Simulation summary

* monoclinic AlNbO4 (C2/m), +1.6% uniaxial strain along [010], other dimensions held: PBEsol (remark: doubtful) average electron effective mass 1.29 m_0
* FeIn2S4 (I-4): PBEsol volume per atom 23.3 A^3/atom
* tetragonal BiFeO3, +3% uniaxial strain along [100]: TASK maximum site-projected spin moment 4.054 μ_B [experiment: BiFeO3 (R3c): ordered moment 3.9 μB (for Fe, give or take 0.2, including the spin that spreads onto neighbouring oxygen, at 5 K, by inelastic neutron scattering, on a single crystal)]
* AgO6V2 (P-1), at 8 GPa: HSE06 (remark: doubtful: the run may have ended in a false, metastable or unconverged electronic or spin state) calculated band gap 0.00 eV
* Co2Cu3Zr3 (P-62m), -2.25% uniaxial strain along [0001]: r2SCAN density of states within about 0.2 eV of the Fermi energy 0.783 states/eV per atom, E(ε) − E(0) 2.228 meV atom⁻¹, stress along the uniaxial loading direction (positive for tension) -2.467 GPa
* Au2PbSe4Si (I222), on the lattice of BaAu2SiSe4: r2SCAN average electron effective mass 0.52 m_0
* MoNb7 (P4/mmm): PBEsol volume per atom 17.2 A^3/atom
* Ag2Mg3P2S (P4/mmm), at 4 GPa: r2SCAN unit-cell parameter a 3.823 Å, lattice parameter c 9.388 Å, crystal density 4.632 g/cm³, average distance from each atom to its closest neighbor 2.596 Å, d_min(Ag–first shell) 2.703 Å, distance from Ag to its farthest first-shell neighbor 2.975 Å
* HgLi2S2Se2Sn (Fmm2): revTPSS hole conductivity effective mass (directional harmonic mean) 0.463 m_0
* NbS (P-6m2), -2% biaxial strain in the (10-10) plane: r²SCAN+rVV10+SOC density of states within about 0.2 eV of the Fermi energy 0.563 states/eV per atom, avg. Fermi velocity vF 5.974 10⁵ m/s, E(ε) − E(0) 15.33 meV atom⁻¹, avg. in-plane stress (+ = tension) -8.043 GPa
* C10H22Cl4Se2Sn (C2/c): r²SCANh calculated band gap 3.98 eV
* ordered Mg0.25Cd0.75O (Cmmm), Immm order: N12 volume per atom 12.1 A^3/atom
* Li2GeSe3 (Imm2): AM05 (remark: doubtful) average electron effective mass 0.24 m_0
* Cd3MnS3Se (Amm2): r²SCANh calculated band gap 1.86 eV
* CuO8V3 (C2/m), +1% biaxial strain in the (010) plane: r²SCAN+D3(BJ) density of states within about 0.4 eV of the Fermi energy 0.233 states/eV per atom, spin polarization near EF 16.65 %, maximum site-projected spin moment 0.783 μ_B
* Zn2Sn2BiAsSb2 (P1), +1.2% uniaxial strain along [001]: SevenNet-l3i5 (machine-learned potential) E(ε) − E(0) 0.490 meV atom⁻¹, stress along the uniaxial loading direction (positive for tension) 0.416 GPa
* AgCu3 (C2/m): SCAN calculated band gap 0.00 eV
* CdNiOS (P4/nmm): PBEsol reflectance at 589 nm 31.36 %, refractive index n (λ = 589 nm) 1.897, k at 589 nm 1.632, refractive index n (λ = 193 nm) 1.619, k at 193 nm 1.380
* CNaO5Pu (P63/mmc): r2SCAN maximum site-projected spin moment 2.414 μ_B
* CdTe: GW (G₀W₀@PBE) calculated direct band gap 1.352 eV [experiment: band gap 1.56 eV (0 K)]
* Ge6MoTi2 (C222), -0.5% biaxial strain in the (001) plane: TASK density of states within about 0.2 eV of the Fermi energy 0.288 states/eV per atom
* MgHgSe2 (Cc): r2SCAN relative energy vs. Cm ordering 0.194 meV atom⁻¹
* AlGa3SeTe3 (Cm), +1% biaxial strain in the (001) plane: LDA calculated direct band gap 0.537 eV
* GeKRhS4 (Imma): r2SCAN volume per atom 21.2 A^3/atom